Calculated properties

We ran the RPA on the volume (on PBEsol's orbitals) on SnCdFr2Po4 (space group I-42m, No. 121) and found that its volume in the random-phase approximation is 42.15 A^3/atom. When LiTcRu2Si2 (space group I4/mmm) is calculated with r²SCAN, the E_form is -0.41 eV atom⁻¹. We ran PET-MAD, by classical dynamics at 300 K on V2O5 (space group C2) (temperature: 800) and found that its linear CTE at 300 K (MD, universal potential) is 9.9 10⁻⁶/K. When Hf3MnN3 (space group P4/mmm, No. 123) (double counting: following, kelvin: 600) is calculated with PBEsol+DMFT at 600 K, the magnetic-ion character at the poorer band edge in DMFT, set to 0 if gapless or if a wide band determines the gap is 0.0 %. We ran r2SCAN+rVV10 on Na5Cu3Au2O10 (space group P-1) and found that its theoretical density is 5.96 g/cm3, its E_hull (compound itself excluded from the hull) is 16 meV/atom and its cohesive energy is 3.78 eV atom⁻¹. When berndtite (stannic sulfide) (space group P-3m1, No. 164) is calculated with r2SCAN+rVV10, the magnetic moment per atom is 0.00 Bohr magnetons per atom. When LiNbO3-type lead nickelate is calculated with r2SCAN+rVV10, the magnetic moment per atom is 0.00 Bohr magnetons per atom. When 2H delafossite copper(I) chromite is calculated with r2SCAN+U, the spin-spiral energy gain over the lowest collinear state is 0.6 meV per magnetic atom, the modulation period of the spiral spin structure is 4 angstrom, the deviation from collinearity of the nearest mutually rotated spins in the spin spiral is 60 degrees and the spin-spiral twist rate q is 808 ° per nm. When TiTaTe4 (space group P2/m) is calculated with r2SCAN+rVV10, the volume per atom is 28.0 A^3/atom. We ran r²SCAN on RuRhCa2O6 (space group C2/m, No. 12) and found that its theoretical density is 5.67 g/cm3, its E_hull (compound itself excluded from the hull) is 28 meV/atom, its cohesive energy is 5.29 eV atom⁻¹ and its electronic density of states at the Fermi level N(E_F) is 0.27 per eV per atom. When Al5MoB2C2 (space group P3m1, No. 156) is calculated with r²SCAN, the E_form is -0.12 eV atom⁻¹. We ran r²SCAN on SrSbF5 (space group Pbcm) and found that its volume per atom is 15.5 A^3/atom. Experimentally, it has a volume of 15.55 Å³/atom (diffraction). When K2TlReO6 (space group Fm-3m) is calculated with r²SCAN, the volume per atom is 13.8 A^3/atom. We ran GGA-PBEsol on CuNi4Y (space group P-6m2, No. 187) (remark: the magnetic order is undecided) and found that its magnetic moment per atom is 0.07 Bohr magnetons per atom. When Pb3O2S (space group I4/mmm, No. 139) is calculated with HSE, the calculated band gap is 0.43 eV. We ran r2SCAN+rVV10 on FeCuOF3 (space group P21, No. 4) and found that its E_form is -1.99 eV atom⁻¹. When CsBaCuF5 (space group C2/c) is calculated with r²SCAN, the volume per atom is 21.9 A^3/atom. We ran r2SCAN+D4 on Si5H8Cl4 (space group I-4, No. 82) and found that its magnetic moment per atom is 0.00 Bohr magnetons per atom. When PtSeS (space group P3m1, No. 156) is calculated with r2SCAN+D4, the magnetic moment per atom is 0.00 Bohr magnetons per atom. We ran r2SCAN+rVV10 on CdS2O7 (space group C2/c) and found that its E_form is -1.36 eV atom⁻¹. When VMgO2 (space group C2/m, No. 12) is calculated with PBE+D3, the magnetic moment per atom is 0.00 Bohr magnetons per atom. When ZrMg2C2 (space group P-3m1, No. 164) is calculated with r²SCAN, the E_form is -0.14 eV atom⁻¹. When KAg3S2 (space group C2/m) is calculated with r2SCAN+rVV10, the calculated band gap is 0.49 eV. We ran r2SCAN+rVV10 on Tl3BiTe3 (space group R3c) and found that its E_hull (compound itself excluded from the hull) is 21 meV/atom. When TiGeBr6 (space group R3, No. 146) is calculated with HSE06+D3, the magnetic moment per atom is 0.00 Bohr magnetons per atom. We ran r2SCAN linear response, Monte Carlo on V2TiO4 (space group Cmmm, No. 65) and found that its T_N (linear response) is 488 K. When Na3CuC4 (space group R-3m) is calculated with r²SCAN, the calculated lowest direct bandgap is 2.88 eV. We ran r2SCAN+rVV10 on Ba2PI (space group R-3m, No. 166) and found that its volume per atom is 39.9 A^3/atom. We ran r2SCAN+U on W2CrO6 (space group P42/mnm, No. 136) and found that its theoretical density is 8.63 g/cm3. When ScTlSe2 (space group P63/mmc, No. 194) is calculated with r2SCAN+rVV10, the volume per atom is 25.6 A^3/atom. When CuBe (space group Pm-3m) is calculated with PBEsol, Reuss's bound at 300 K, the PBEsol Reuss bulk modulus K_R at 300 K is 146.9 GPa. When RbYS2 (space group R-3m) is calculated with HSE, the calculated band gap is 3.30 eV. Measurements on RbYS2 (R-3m) find a band gap of 4.04 eV (doped, band edge in photoluminescence excitation).